{"compound": "MgIr4Zn2Ge", "space_group": "P4/mmm", "method": "DFT-r2SCAN", "elastic shear modulus [GPa]": 105, "tensile modulus [GPa]": 272, "Poisson ratio (ν)": 0.29, "volumetric mass density [g/cm³]": 15, "bulk modulus [GPa]": 218, "universal elastic anisotropy index": 0.08}
{"compound": "BaNiIrSi2", "space_group": "I-4m2", "method": "DFT-r2SCAN", "lightness in the CIE L*a*b* color space": 75, "color coordinate a*": 5, "b* coordinate in CIELAB colour space": 13, "chroma C*": 14}
{"compound": "Mg3IrIn", "space_group": "P21/m", "method": "DFT-r2SCAN", "imaginary dielectric function ε2 (interband only) at 0.5 eV": 55, "imaginary dielectric function ε2 (interband only) at 0.75 eV": 43, "imaginary dielectric function ε2 (interband only) at 1 eV": 29, "imaginary dielectric function ε2 (interband only) at 1.25 eV": 21, "imaginary dielectric function ε2 (interband only) at 1.5 eV": 20, "imaginary dielectric function ε2 (interband only) at 2 eV": 18}
{"compound": "mixed-valence perovskite CsAuCl3", "method": "r2SCAN+rVV10", "me* [m_e]": 0.22}
{"compound": "Y12Ni6Si", "space_group": "Im-3", "method": "DFT-r2SCAN", "compression modulus [GPa]": 61}
{"compound": "cubic Li3Bi", "method": "DFT-r2SCAN", "mean net atomic charge of Li from Bader analysis [e]": 0.86, "mean net atomic charge of Bi from Bader analysis [e]": -2.59}
{"compound": "Ba4Mn3PuO12", "space_group": "C2/m", "method": "DFT-HSE06", "calculated lowest direct bandgap [eV]": 2.77}
{"compound": "NdRh2Ge2", "space_group": "I4/mmm", "method": "DFT-r2SCAN", "V/N [Å³/atom]": 18.1, "experimental value": "volume = 17.87 Å³/atom (diffraction)"}